With PET-OMat-S (machine-learned potential), we obtain for CuNiSb<sub>2</sub> (P-3m1) a volume of 18.7 Å³ per atom. In the lab, CuNiSb2 (P-3m1) shows a volume of 18.26 Å³/atom (diffraction).

Calculations on FeSi-type ruthenium monosilicide (P2<sub>1</sub>3) with DFT-PBE yield a volume of 13.3 Å³ per atom.

Calculations on the ordered Zr<sub>0.4</sub>Ti<sub>0.6</sub>N (100) surface (C2/m) (4.5 Å thick layer) with DFT-PBE yield a mean distance to the nearest neighbour of 2.001 Å, a distance between the film's outermost nuclei of 3.208 Å and a shortest distance between two atoms of 1.901 Å.

With HSE06+D3(BJ)-ATM, we obtain for Li<sub>8</sub>SO<sub>3</sub> (Pm-3m) a calculated band gap of 4.66 eV.

Calculations on the Cu<sub>5</sub>Ni (010) surface (C2/m) (7.5 Å thick layer) with DFT-PBEsol yield a work function of 4.48 eV.

With DFT-PBEsol, we obtain for oxygen-site nitrogen (N<sub>O</sub>) (next to 3 Cd and 3 Mg) in CdMg<sub>2</sub>O<sub>3</sub> (P-3m1) (1 in every 12 substituted) a substitution energy of 5.06 eV.

Calculations on the tantalum(III) nitride (10-10) surface (P-62m) (6.0 Å thick layer) with DFT-PBE yield a mean distance to the nearest neighbour of 1.984 Å, a distance between the film's outermost nuclei of 4.567 Å and a shortest distance between two atoms of 1.925 Å.

Calculations on ordered Ge<sub>0.5</sub>Si<sub>2.5</sub>N<sub>4</sub> (R-3m) with r2SCAN+D3(BJ) yield a calculated widest gap near the Fermi level of 3.030 eV and a calculated gap between filled and empty levels of 3.030 eV.

Calculations on SnPb3F8 (Pm-3m) with DFT-PBEsol yield a transverse speed of sound in a polycrystal of 1.792 km/s and an elastic Debye temperature of 234.5 K.

Calculations on GaAlS3 (P-1) with DFT-PBEsol yield a lattice constant a of 3.629 Å, a lattice constant b of 6.985 Å and a lattice constant c of 7.951 Å.

With DFT-PBE, we obtain for Mg8ZnCdO10 (R-3m) a density of 4.401 g/cm³, a mean distance to the nearest neighbour of 2.141 Å, a lattice constant a of 3.044 Å, a lattice constant c of 75.06 Å, a mean distance from Zn to its 6 nearest neighbours of 2.172 Å and a mean distance from Cd to its 6 nearest neighbours of 2.349 Å.

Calculations on the (010) surface of In2GaAs2Sb (Imm2) (12.9 Å film) with WC yield an electron affinity of 4.07 eV.